Computed values

| Crystal | Symmetry | Theory | Remark | Result | experiment |
|---|---|---|---|---|---|
| C14 Laves phase Au₂K | No. 194 | anisotropic Eliashberg theory in PBEsol | - | T_c obtained by solving the anisotropic Eliashberg equations 0.0 K | - |
| bismuth magnesium telluride (Bi₂MgTe₄) | No. 166 | r2SCAN with spin-orbit coupling | - | signed inversion gap at the r2SCAN level (positive if normal, negative if inverted) -0.13 eV | - |
| technetium osmium carbide (Tc₂Os₇C) | No. 194 | r²SCAN | - | theoretical density 19.40 g/cm3; energy relative to the most stable decomposition products 91 meV/atom; cohesive energy (E_coh) 7.67 eV/atom; density of states at the Fermi energy 0.57 per eV per atom | - |
| 1T-platinum disulfide | No. 164 | r2SCAN+D4 | - | theoretical density 7.58 g/cm3; energy relative to the most stable decomposition products -87 meV/atom | density 7.66 g/cm³ (298 K) |
| PbWO4 | P2/c | HSE06 | without LO-TO splitting | top zone-centre optical mode 934 cm^-1 | PbWO4 (scheelite, I41/a): highest zone-centre phonon 906 cm⁻¹ (300 K, Raman scattering) |
| ordered Zr₀.₅Ti₀.₅O₂ | No. 13 | r²SCAN | - | K_0 202 GPa | Zr0.5Ti0.5O2 (columbite-type (alpha-PbO2), disordered cations, Pbcn): bulk modulus 144 GPa (ceramic, 300 K, high-pressure x-ray diffraction) |
| AgGaGeSe4 | I-4 | r2SCAN+rVV10 | - | theoretical density 5.29 g/cm3; energy relative to the most stable decomposition products 8 meV/atom; cohesive energy (E_coh) 3.44 eV/atom | AgGaGeSe4 (tetragonal, I-42d): density 5.389 g/cm³ (calculated from X-ray cell) |
| gold cadmium antimonide (AuCdSb) | No. 216 | r²SCAN | - | phonon-limited resistivity at 300 K along the most conductive direction (r2SCAN) 24.03 μΩ-cm | - |
| Nowotny–Juza AsLiMg | - | r2SCAN, of the electrons alone, at long wavelengths | - | birefringence Δn 0.000; index of refraction (n) 2.607 | - |
| AsBrSi | No. 11 | rev-vdW-DF2 | - | net magnetic moment μ 0.00 μB per atom | - |
| PbSb₂Te₄ | No. 164 | HSE06 | - | calculated band gap 0.95 eV | - |
| CaZr2N3 | P-3m1 | r²SCAN | - | net magnetic moment μ 0.00 μB per atom | - |